DFT results

When BaMg2As2O8 (R-3) is calculated with HSE06 hybrid DFT, the volume per atom is 13.3 Å³/atom.

When 87R-carborundum (R3m) (biaxially strained by +2.4% in the (112̄0) plane) is calculated with Tersoff (force field), the volume per atom is 10.5 Å³/atom. As measured, unstrained SiC (R3m) has a volume of 10.34 Å³/atom (diffraction).

We ran r2SCAN meta-GGA on InGaAl3Sb5 (R3m) and found that its volume per atom is 30.5 Å³/atom.

We ran HSE06 hybrid DFT on tungsten(V) oxide (W₂O₅) (C2/c) and found that its volume per atom is 11.6 Å³/atom.

We ran r2SCAN+D3(BJ) on ZrP₂O₆F₂ (P3̄m1) and found that its volume per atom is 13.4 Å³/atom.

We ran r2SCAN meta-GGA on Mo₃Au₂ (I4/mmm) and found that its volume per atom is 16.4 Å³/atom.

When Mg₄ZnS₅ (R3m) (uniaxial strain ε = -1.5% along [112̄0]) is calculated with DFT (PBEsol), the volume per atom is 21.7 Å³/atom.

We ran PET-OMat-S+D3(BJ) (machine-learned potential) on Zn₄SnTe₄Se (Cm) and found that its volume per atom is 29.4 Å³/atom.

When Cu2CdHfSe4 (Aem2) is calculated with DFT (PBEsol), the volume per atom is 23.8 Å³/atom.

We ran PET-OMat-S (machine-learned potential) on Sc5Ni (C2/m) (at 2 GPa) and found that its volume per atom is 21.0 Å³/atom.

When Ca₅Cd₄Sn (P4/mmm) is calculated with MACE-MPA-0 (machine-learned potential), the volume per atom is 28.5 Å³/atom.

When phenyl cyanide (C₇H₅N) (Pc) is calculated with HSE06+D3, the volume per atom is 10.6 Å³/atom. In experiments on C7H5N (Pc), the volume is 10.72 Å³/atom (135 K, diffraction).

We ran PET-OMat-S (machine-learned potential) on In₅AlN₄P₂ (P3m1) (uniaxial strain ε = -2% along [112̄0]) and found that its volume per atom is 18.0 Å³/atom.

We ran DFT (PBEsol) on ZrCu₂Sb (P6₃/mmc) and found that its volume per atom is 16.8 Å³/atom.

When Ni6Cu5Al (Immm) (+1% uniaxial strain along [010]) is calculated with DFT (PBEsol), the volume per atom is 10.9 Å³/atom.

When Ca₃Ag₄In₂ (C2/m) (uniaxial strain ε = +1.2% along [100]) is calculated with r2SCAN meta-GGA, the volume per atom is 24.7 Å³/atom.

We ran TM on PdAuAg2 (P-3m1) and found that its volume per atom is 19.6 Å³/atom.

We ran rev-vdW-DF2 on Hf2TiSe4Te2 (C2/m) and found that its volume per atom is 25.9 Å³/atom.

We ran r2SCAN meta-GGA on Be4Mg2SeTe5 (Cm) (at 2 GPa) and found that its volume per atom is 24.2 Å³/atom.

We ran r2SCANh on Mg₄Sn₃S₇ (Imm2) (at a pressure of 1.5 GPa) and found that its volume per atom is 20.5 Å³/atom.

We ran r2SCAN meta-GGA on Ga₄NPAs₂ (P3m1) (at a pressure of 2 GPa) and found that its volume per atom is 18.8 Å³/atom.

When C34H24Te2 (C2/c) is calculated with r2SCAN+D4, the volume per atom is 10.3 Å³/atom.

When BaSeCl (C2/m) is calculated with DFT (PBEsol), the volume per atom is 29.5 Å³/atom.

When V₆C₃O (R3) is calculated with GFN1-xTB (tight binding), the volume per atom is 10.2 Å³/atom.

We ran TM on MgSc₂Fe (P4/mmm) (biaxially strained by -2% in the (001) plane) and found that its volume per atom is 18.6 Å³/atom.

When BaSr5O6 (C2/m) is calculated with MACE-MPA-0 (machine-learned potential), the volume per atom is 18.3 Å³/atom.

We ran optPBE-vdW on Ba₂In₇Sn (P4̄m2) and found that its volume per atom is 32.0 Å³/atom.

We ran PET-OMat-S (machine-learned potential) on CoPdZrSi₂ (F222) (ordered F222 structure) and found that its volume per atom is 14.8 Å³/atom.

When Sr₅Se₄Te (I4/m) is calculated with DFT (PBEsol), the volume per atom is 31.1 Å³/atom.

We ran DFT (PBEsol) on LiHfIrSn (F4̄3m) and found that its volume per atom is 16.3 Å³/atom.

We ran HSE06+D3 on monoclinic benzene (C6H6) (P21/c) (-3% biaxial strain in the (001) plane) and found that its volume per atom is 9.3 Å³/atom. When unstrained C6H6 (P21/c) is measured, the volume is 8.51 Å³/atom (296 K, diffraction).

When Ni₇Si (P6̄m2) is calculated with HISS (remark: doubtful: the cell isn't fully relaxed), the volume per atom is 11.5 Å³/atom.